First-principles data

CuGaO2 in Cmc21, +0.8% uniaxial strain along [001] by rev-vdW-DF2 -> length of lattice vector a 3.199 Å, unit cell dimension b 5.837 Å, cell parameter along the c axis 10.08 Å, ρ 5.834 g/cm³, average nearest-neighbor distance ⟨dNN⟩ 1.890 Å, shortest bond length from Ga to its first coordination sphere 1.838 Å [experiment: unstrained CuGaO2 (R-3m): density = 6.034 g/cm³ (X-ray)]
AlNbCSi in R3m by GGA-PBEsol -> N(E) within ~0.2 eV of EF 0.282 states/eV per atom, Fermi velocity averaged over the Fermi surface 5.864 10⁵ m/s
TaNbN2 in Imm2 by GGA-PBE -> formation enthalpy -1.16 eV/atom
Pd in Fm-3m by GGA-PBE -> volume per atom 15.4 Å3/atom [experiment: volume = 14.71 Å³/atom (diffraction)]
tetragonal Ag5FBr4 in I4/mmm, no. 139, under 3 GPa by GGA-PBEsol -> length of lattice vector a 8.939 Å, cell parameter along the c axis 5.367 Å, ρ 6.799 g/cm³, average nearest-neighbor distance ⟨dNN⟩ 2.506 Å, shortest bond length from Br to its first coordination sphere 2.645 Å, first-shell Br bond distance (max.) 2.784 Å
monoclinic TiTaSi4 in C2/m, no. 12, +1% (001) biaxial strain by GGA-PBEsol -> length of lattice vector a 13.72 Å, unit cell dimension b 3.561 Å, cell parameter along the c axis 7.112 Å, ρ 6.522 g/cm³, average nearest-neighbor distance ⟨dNN⟩ 2.495 Å, shortest bond length from Ti to its first coordination sphere 2.575 Å
monoclinic PdNi7Ge4Si4 in Pm, no. 6, +1.5% (001) biaxial strain by rVV10 -> N(E) within ~0.4 eV of EF 0.339 states/eV per atom
LuSc2AlN4 in I-4m2 by revTPSS (remark: doubtful: the gap is so narrow that the bands may be inverted) -> directional harmonic mean hole mass ⟨1/mh*⟩⁻¹ 0.267 m_e
hexagonal NaScF4 in P-6, no. 174, -1% (11-20) biaxial strain by GGA-PBEsol (remark: doubtful) -> me* 8.45 m_e
tetragonal NbNiSi2 in I-4m2, no. 119 by GGA-PBEsol -> volume per atom 13.3 Å3/atom
MoCr2Si6 in C222, +0.5% biaxial strain in the (001) plane by PET-OMat-S (machine-learned potential) -> volume per atom 12.6 Å3/atom
rhombohedral LaLuAl2O6 in R32, no. 155, +2.4% (0001) biaxial strain by GGA-PBEsol -> strain perpendicular to the (0001) plane -1.151 %